First-principles data

1. V11MnN6H2 (#1): DFT-PBEsol net magnetization 0.00 Bohr magnetons per atom
2. Ba2OSe (#59): hybrid DFT (HSE06) calculated minimum direct band gap 2.92 eV
3. InNaSb (#164): r2SCAN+rVV10 heat of formation -0.35 eV per atom
4. Sc2Mn2Se5 (#12): r2SCAN+rVV10 heat of formation -1.50 eV per atom
5. Al3GaNi2O8 (#20): DFT (r2SCAN) incompressibility 225 GPa
6. Y4Sb3As (#221): r2SCAN+rVV10 volume per atom 28.3 Å^3/atom
7. SnIr2O6 (Cmmm): r2SCAN+rVV10 net magnetization 0.00 Bohr magnetons per atom
8. Ti2AlN3 (#164): DFT (r2SCAN) ρ_calc 4.56 g/cc, signed distance to the hull of all other phases (positive above) 361 meV/atom, atomization energy per atom 6.03 eV per atom, DOS at EF 0.31 per eV per atom
9. manganese(II) oxide (MnO) (#194): r2SCAN+U E(lowest collinear) − E(spin spiral) 1.0 meV per magnetic atom, twist rate of the spin spiral 775 ° per nm, spin-spiral wavelength λ 5 Å
10. MgF2 (Pbcn): r2SCAN+U volume per atom 10.7 Å^3/atom [measured: MgF2 (P42/mnm): volume 10.87 Å³/atom (diffraction)]
11. V2O5 (Cmcm): GW (G0W0 from r2SCAN) calculated VBM–CBM gap 2.95 eV [measured: V2O5 (Pmmn): band gap 2.2 eV (indirect)]
12. MgSc2WTe6 (P21/m): r2SCAN+rVV10 net magnetization 0.00 Bohr magnetons per atom
13. PtSeO5 (#14): r2SCAN+rVV10 ρ_calc 8.00 g/cc, signed distance to the hull of all other phases (positive above) 152 meV/atom, atomization energy per atom 3.78 eV per atom
14. NaVSO4F2 (#56): r2SCAN+U largest local moment 1.50 μ_B, volume magnetization μ0M 0.00 T, FM stabilisation energy against the most favourable competing order -2 meV per magnetic atom
15. Ta3CN (#160): DFT (r2SCAN) heat of formation -0.82 eV per atom
16. MoNbGaO7 (#2): r2SCAN+rVV10 heat of formation -2.39 eV per atom
17. V2ZrO4 (#227): r2SCAN+U volume per atom 12.1 Å^3/atom
18. Hf6O14 (#2): r2SCAN+rVV10 largest local moment 0.57 μ_B, volume magnetization μ0M 0.00 T, FM stabilisation energy against the most favourable competing order -9.3 meV per magnetic atom
19. V2B2O5 (#14): r2SCAN+U incompressibility 127 GPa
20. RuBiSrO6 (#149): hybrid DFT (HSE06) net magnetization 0.00 Bohr magnetons per atom
21. CrOsO4 (P2/c): r2SCAN+U volume per atom 10.3 Å^3/atom
22. V2In4Fe8CaO24 (#12): r2SCAN+U net magnetization 0.00 Bohr magnetons per atom
23. V2Ba2Se5 (#2): DFT (r2SCAN) calculated VBM–CBM gap 0.08 eV
24. YMnSiO5 (C2/c): DFT (r2SCAN) heat of formation -3.05 eV per atom
25. Al6ON3 (#156): DFT (r2SCAN) net magnetization 0.00 Bohr magnetons per atom
26. (010)-oriented MgB12H9 surface (#8): DFT (r2SCAN) IP 4.85 eV
27. HfAlInO5 (#10): r2SCAN+rVV10 ρ_calc 6.57 g/cc, atomization energy per atom 6.44 eV per atom
28. Pd5CoSi2 (#26): DFT (r2SCAN) ρ_calc 9.52 g/cc, signed distance to the hull of all other phases (positive above) 90 meV/atom, atomization energy per atom 4.79 eV per atom, DOS at EF 0.32 per eV per atom
29. Pb3Mg4Na4 (#139): DFT (r2SCAN) net magnetization 0.00 Bohr magnetons per atom
30. NiZnCu2O5 (#166): r2SCAN+U ρ_calc 6.24 g/cc, signed distance to the hull of all other phases (positive above) 57 meV/atom, DOS at EF 0.26 per eV per atom
31. CuMnRhO4 (Imma): HSE06+D3 calculated VBM–CBM gap 1.02 eV
32. Sn3SbAs (#164): r2SCAN+rVV10 net magnetization 0.00 Bohr magnetons per atom